DFT results

| Formula | Space group | System | Theory | Remark | Highest zone-center phonon [cm⁻¹] | experiment |
|---|---|---|---|---|---|---|
| Li2NbOsO6 | R3 | - | SevenNet-0 (machine-learned potential) | without LO-TO splitting | 751 | - |
| Cd2ZnS2Se | Imm2 | uniaxial [010] strain of -3.6% | PBEsol | without LO-TO splitting | 315 | - |
| HfSnS2Se2 | P3m1 | uniaxial [11-20] strain of -1.5% | SevenNet-l3i5+D3(BJ) (machine-learned potential) | without LO-TO splitting | 318 | - |
| SrGa2P2 | P63/mmc | - | PBE | without LO-TO splitting | 303 | - |
| trigonal Te | P3221 | - | PBEsol+D3 | without LO-TO splitting | 128 | highest zone-centre phonon 142 cm⁻¹ (crystalline tellurium, Raman scattering) |
| CuPt-type InGaP2 | - | -3.6% equibiaxial strain in (10-10) | PET-OMat-S+D3(BJ) (machine-learned potential) | without LO-TO splitting | 382 | unstrained InGaP2 (alloy, F-43m): highest zone-centre phonon 372 cm⁻¹ (infrared transmission) |
| SiGe | Pmm2 | - | PET-MAD-S 1.6 (machine-learned potential) | without LO-TO splitting | 473 | Si0.5Ge0.5 (diamond-type random alloy, Fd-3m): highest zone-centre phonon 490 cm⁻¹ (film, 300 K, Raman scattering) |
| GaScN2 | P3m1 | - | PBEsol | without LO-TO splitting | 618 | - |
| GaAlNP | P3m1 | +2% biaxial (0001) strain at constant perpendicular cell length | PBEsol | without LO-TO splitting | 530 | - |
| SrNaIn2 | Fm-3m | uniaxial [110] strain of -2.4% | PET-OMat-S (machine-learned potential) | without LO-TO splitting | 151 | - |
| ZrPI | - | two-dimensional crystal | PET-MAD-S 1.6 (machine-learned potential) | without LO-TO splitting | 308 | - |
| BaCaF4 | P4/mmm | on the lattice of BaSrF4 | PBE | without LO-TO splitting | 320 | - |